crystal, space group, case, method, remark, result, experiment
TiZrSrBaO6, Pmm2, +0.75% uniaxial strain parallel to [001], GGA-PBE, -, maximum distance from Ba to its first-shell neighbors 3.053 Å; average transverse strain -0.156 %, -
rock-salt scandium nitride, Fm-3m, -2.4% uniaxial strain parallel to [110], PET-MAD-S 1.6 (machine-learned potential), without LO-TO splitting, top zone-centre optical mode 396 cm⁻¹, "ScN (Fm-3m): highest zone-centre phonon 340.7 cm⁻¹ (film, spectroscopic ellipsometry)"
LiH2N, I-4, -, SCAN, -, calculated E_gap 4.02 eV, -
hcp palladium, P63/mmc, -, r²SCAN, -, mean magnitude of the group velocity on the Fermi surface 2.562 10⁵ m/s; GH 29.61 GPa; Young's modulus (Voigt–Reuss–Hill average) 84.31 GPa; second-order elastic constant C11 237.5 GPa; second-order elastic constant C12 197.2 GPa; second-order elastic constant C13 129.5 GPa, "Pd (Fm-3m): shear modulus 44 GPa (ultrasonic pulse-echo overlap), Young's modulus 121 GPa"
Ge3Si3N8, C2, -3% uniaxial strain parallel to [001], GGA-PBEsol, -, lattice parameter a 9.279 Å; lattice constant b 6.703 Å; unit cell dimension c 6.380 Å; volumetric mass density 4.758 g/cm^3; nearest-neighbor distance averaged over all atoms 1.757 Å; min. Ge–1NN distance 1.828 Å, -
ZrWGe2, P-6m2, -, LDA, -, DOS within ~0.2 eV of EF 0.858 states/eV per atom; mean magnitude of the group velocity on the Fermi surface 3.883 10⁵ m/s, -
MoTaS2Se2, P-6m2, +3% (0001) biaxial strain, PBE+D3(BJ), -, atomic volume 20.2 A^3/atom, -
gold aluminum chloride AuAlCl4, C2/m, -, LDA, -, calculated lowest direct bandgap 1.876 eV, -
Sn4C9Si3, P3m1, -, LDA, -, atomic volume 12.5 A^3/atom, -
intermetallic W4Mo3, Fmm2, -1% uniaxial strain parallel to [010], GGA-PBEsol, -, DOS within ~0.2 eV of EF 0.506 states/eV per atom; energy relative to the unstrained structure 1.863 meV per atom; uniaxial tensile stress (negative in compression) -3.640 GPa, -
tetragonal PbTiO3, P4mm, +3% uniaxial strain along [100], GGA-PBE, -, unit cell dimension c 4.669 Å; volumetric mass density 7.148 g/cm^3; nearest-neighbor distance averaged over all atoms 1.993 Å; min. O–1NN distance 1.738 Å; maximum distance from O to its first-shell neighbors 2.034 Å; average transverse strain -1.460 %, "unstrained PbTiO3 (P4mm): density 7.9 g/cm³ (single crystal); unstrained PbTiO3 (tetragonal, P4mm): a = 3.902, c = 4.147 Å"
magnesium cadmium cobalt oxide MgCd2Co3O6, P3m1, -, GGA-PBE, -, E_f -1.05 eV atom⁻¹, -